First-principles data

Task: estimate the r2SCAN meta-GGA result for MgC2 [P42/mnm].
Answer: incompressibility 83 GPa

Q: What does r²SCAN+rVV10 give for TlGa3As4 [I-42m]?
A: The incompressibility is 67 GPa.

Q: What does HSE06 hybrid DFT give for rhombohedral Zn5Al18O32 [#160]?
A: The formation energy from the elements is -2.88 eV per atom.

Task: estimate the r2SCAN meta-GGA result for orthorhombic Fe6RuRh [#51].
Answer: formation energy from the elements 0.00 eV per atom

Q: What does r2SCAN meta-GGA give for the (010) surface of BeS [Cc] (remark: on (010), next to Be and S)?
A: The r²SCAN co-adsorption energy of adjacent H2 fragments is -0.14 eV.

Q: What does r2SCAN meta-GGA give for triclinic Na2LaNiGa2Al19O35 [#2]?
A: The average volume per atom is 10.3 A^3/atom.

Task: estimate the HSE06 hybrid DFT result for orthorhombic Li2MgGeSe4 [#31].
Answer: calculated E_g^dir 2.88 eV and calculated fundamental gap including spin–orbit effects 2.75 eV

Q: What does r2SCAN meta-GGA give for monoclinic Sc2Si2S7 [#14]?
A: The incompressibility is 63 GPa.

Task: estimate the HSE06 hybrid DFT result for tetragonal CaGd2Mg2Si3O12 [#142].
Answer: calculated E_g^dir 5.57 eV

Q: What does r2SCAN meta-GGA give for orthorhombic Ti11Si5 [#38]?
A: The largest atom-resolved magnetic moment is 0.45 μB, the saturation magnetic polarisation J_s is 0.00 T, the spin polarization ratio at the Fermi energy (absolute value) is 0.00 % and the ferromagnetic stabilization energy relative to the lowest competing magnetic order is -8 meV per magnetic atom.

Task: estimate the r²SCAN+rVV10 result for RbLiY2Ge2S6 [P21/m].
Answer: formation energy from the elements -1.48 eV per atom

Task: estimate the r2SCAN meta-GGA result for monoclinic Hf3N4 [#11].
Answer: average volume per atom 13.6 A^3/atom
Measurements on Hf3N4 (I-43d) find a volume of 10.75 Å³/atom (diffraction).

Task: estimate the r2SCAN meta-GGA result for a (001)-oriented surface of tetragonal Ba2GaIrO2 [#129].
Answer: WF 1.11 eV

Q: What does HSE06 hybrid DFT give for tetragonal AgMg4V3O12 [#122]?
A: The calculated energy gap is 3.75 eV.

Task: estimate the r²SCAN+rVV10 result for a (001)-oriented surface of monoclinic PdRuTe4 [#14].
Answer: WF 4.63 eV

Q: What does DFT (PBEsol) give for cubic LiCuAl2 [#216]?
A: The density ρ is 3.68 g/cm3, the ΔE vs. competing phases is 140 meV atom⁻¹ and the total density of states (TDOS) at E_F is 0.25 per eV per atom.